At the PW91 level, MoSe6Te2W3 in No. 6 shows a calculated smallest direct gap of 0.934 eV.
At the GW (G0W0 from PBE) level, GaInN2 in No. 156 shows a calculated smallest direct gap of 0.693 eV. Experimentally, In0.5Ga0.5N (alloy, wurtzite, P63mc) has a band gap of 1.75 eV (film, 295 K, optical absorption).